First-principles data

Calculations on γ''-iron mononitride with SevenNet-0 (machine-learned potential) yield a volume of 9.5 Å³ per atom. Measurements on FeN (F-43m) find a volume of 9.99 Å³/atom (diffraction).
Calculations on Ti2CuAl3 (Cm) with DFT (PBE) yield a volume of 15.3 Å³ per atom.
With DFT (PBEsol), we obtain for monoclinic YScNb2O8 (yttrium scandium niobium oxide) (P2) a volume of 11.4 Å³ per atom.
Calculations on orthorhombic elemental lithium (Cmcm) with PET-OMat-S (machine-learned potential) yield a volume of 20.1 Å³ per atom. In the lab, Li (Im-3m) shows a volume of 21.05 Å³/atom (20 K, diffraction).
With PET-OMAD-S (machine-learned potential), we obtain for monoclinic TiTa2Al9 intermetallic (C2/m) a volume of 15.6 Å³ per atom.
With rigid-ion Morse (force field), we obtain for monoclinic SnTi2O6 (tin titanium oxide) (C2) (remark: doubtful) a volume of 20.7 Å³ per atom.
Calculations on orthorhombic CdHg3I5Br3 (Pmm2) with PBE+D3(BJ) yield a volume of 37.6 Å³ per atom.
Calculations on tetragonal ordered PdSi0.25Ge0.75 (I4mm) with r2SCAN meta-GGA yield a volume of 15.4 Å³ per atom.
With r2SCAN meta-GGA, we obtain for rhombohedral MgPb intermetallic (R-3m) a volume of 26.1 Å³ per atom.
With MACE-MPA-0 (machine-learned potential), we obtain for monoclinic Al2In2GaP3As2 (Pm) a volume of 24.1 Å³ per atom.
Calculations on tetragonal Pt5Rh3 intermetallic (I4/mmm) with DFT (PBE) yield a volume of 15.0 Å³ per atom.
With DFT-LDA, we obtain for L12 Cu3Ag (Pm-3m) a volume of 12.3 Å³ per atom.
With rev-vdW-DF2, we obtain for hexagonal boron nitride (P-6m2) a volume of 8.9 Å³ per atom. In experiments on BN (F-43m), the volume is 5.91 Å³/atom (diffraction).
Calculations on hexagonal Sr2BrCl2I (P-6m2) with r2SCAN meta-GGA yield a volume of 44.3 Å³ per atom.
Calculations on AlInGaAs3 (P1) with GFN1-xTB (tight binding) yield a volume of 23.4 Å³ per atom.
With DFT-LDA, we obtain for thiospinel NiRh2S4 a volume of 15.6 Å³ per atom.
Calculations on orthorhombic SnGe2Si21 (Cmm2) with PET-MAD-S 1.6 (machine-learned potential) yield a volume of 22.1 Å³ per atom.
With DFT (PBE), we obtain for monoclinic Na2MgSiO4 (Pc) a volume of 13.1 Å³ per atom. As measured, it has a volume of 12.65 Å³/atom (diffraction).
Calculations on tetragonal Ba2ZrNbO6 (barium zirconium niobium oxide) (P4/mmm) with SevenNet-0 (machine-learned potential) yield a volume of 14.9 Å³ per atom.
Calculations on monoclinic Hf2ZrCN2 (Pm) with r2SCAN meta-GGA yield a volume of 12.0 Å³ per atom.
With rigid-ion Morse (force field), we obtain for orthorhombic ZrGe2SiO8 (Cmmm) a volume of 10.0 Å³ per atom.
With DFT (PBEsol), we obtain for orthorhombic InGaAl6As8 (indium gallium aluminum arsenide) (Imm2) a volume of 23.5 Å³ per atom.
With PET-OMAD-S (machine-learned potential), we obtain for defect chalcopyrite zinc gallium telluride a volume of 29.5 Å³ per atom.
With rVV10, we obtain for molybdomenite (lead(II) selenite) a volume of 16.3 Å³ per atom. When it is measured, the volume is 16.00 Å³/atom (diffraction).